{"compound": "Rb4LaNp3O12", "space_group": "C2/m, monoclinic", "method": "r2SCAN+U", "volume [Å^3/atom]": 16.6}
{"compound": "Ti3VS6", "space_group": "R-3, rhombohedral", "method": "r²SCAN", "volume [Å^3/atom]": 17.8}
{"compound": "KAg2AcI6", "space_group": "R-3", "method": "r2SCAN+rVV10", "volume [Å^3/atom]": 43.9}
{"compound": "MnNi2", "space_group": "I41/amd", "method": "r²SCAN", "volume [Å^3/atom]": 11.5}
{"compound": "Mn5OF11", "space_group": "P1, triclinic", "method": "r2SCAN+U", "volume [Å^3/atom]": 13.4}
{"compound": "BaBe13", "space_group": "Fm-3c, cubic", "method": "r²SCAN", "volume [Å^3/atom]": 10.7}
{"compound": "NaEu3(SO4)4", "space_group": "Pm, monoclinic", "method": "r²SCAN", "volume [Å^3/atom]": 12.3}
{"compound": "CsYAs2S7", "space_group": "C2, monoclinic", "method": "r2SCAN+rVV10", "volume [Å^3/atom]": 28.2}
{"compound": "CrHI4", "space_group": "C2/c, monoclinic", "method": "r2SCAN+U+rVV10", "volume [Å^3/atom]": 36.6}
{"compound": "KP2Po", "space_group": "P21/m, monoclinic", "method": "r2SCAN+rVV10", "volume [Å^3/atom]": 29.3}
{"compound": "K2Ag2NpTe4", "space_group": "C2/m, monoclinic", "method": "r2SCAN+rVV10", "volume [Å^3/atom]": 31.4}
{"compound": "Ra3TeSe2", "space_group": "P-3m1", "method": "r2SCAN+rVV10", "volume [Å^3/atom]": 41.8}
{"compound": "Ag4Zn4Al", "space_group": "I4/mmm, tetragonal", "method": "r²SCAN", "volume [Å^3/atom]": 15.5}
{"compound": "TlIO2Cl2", "space_group": "Cmcm, orthorhombic", "method": "r2SCAN+rVV10", "volume [Å^3/atom]": 25.3}
{"compound": "triclinic H3BO3", "space_group": "P-1", "method": "r2SCAN+rVV10", "volume [Å^3/atom]": 8.7, "expt.": "volume = 9.77 Å³/atom (diffraction)"}
{"compound": "Li2TlGaSe4", "space_group": "I-4, tetragonal", "method": "r2SCAN+rVV10", "volume [Å^3/atom]": 24.9}
{"compound": "LaAlO3", "space_group": "Cmcm, orthorhombic", "method": "r²SCAN", "volume [Å^3/atom]": 14.8, "expt.": "LaAlO3 (Pm-3m): volume = 11.08 Å³/atom (diffraction)"}
{"compound": "EuPd2Pt3", "space_group": "P6/mmm, hexagonal", "method": "r²SCAN", "volume [Å^3/atom]": 18.3}
{"compound": "Pd8GeP2", "space_group": "C2/m", "method": "r²SCAN", "volume [Å^3/atom]": 14.6}
{"compound": "C3H4CdIN3S", "space_group": "P21/c, monoclinic", "method": "r2SCAN+rVV10", "volume [Å^3/atom]": 15.2, "expt.": "volume = 15.80 Å³/atom (296 K, diffraction)"}
{"compound": "Ce3ReN6", "space_group": "Cmc21, orthorhombic", "method": "r²SCAN", "volume [Å^3/atom]": 15.4}
{"compound": "MnV4O12", "space_group": "C2, monoclinic", "method": "r2SCAN+U", "volume [Å^3/atom]": 13.6}
{"compound": "RbNaBeBr4", "space_group": "P21/m, monoclinic", "method": "r2SCAN+rVV10", "volume [Å^3/atom]": 28.9}
{"compound": "Zr2NbPt", "space_group": "P4/mmm", "method": "r²SCAN", "volume [Å^3/atom]": 19.0}